Benchmark for (NH4)2SiF6 (P63mc)

### Volume
| source | value | notes |
|---|---|---|
| r²SCAN+rVV10 | 7.63 Å³/atom | calculated |
| measured | 8.50 Å³/atom | 290 K, diffraction |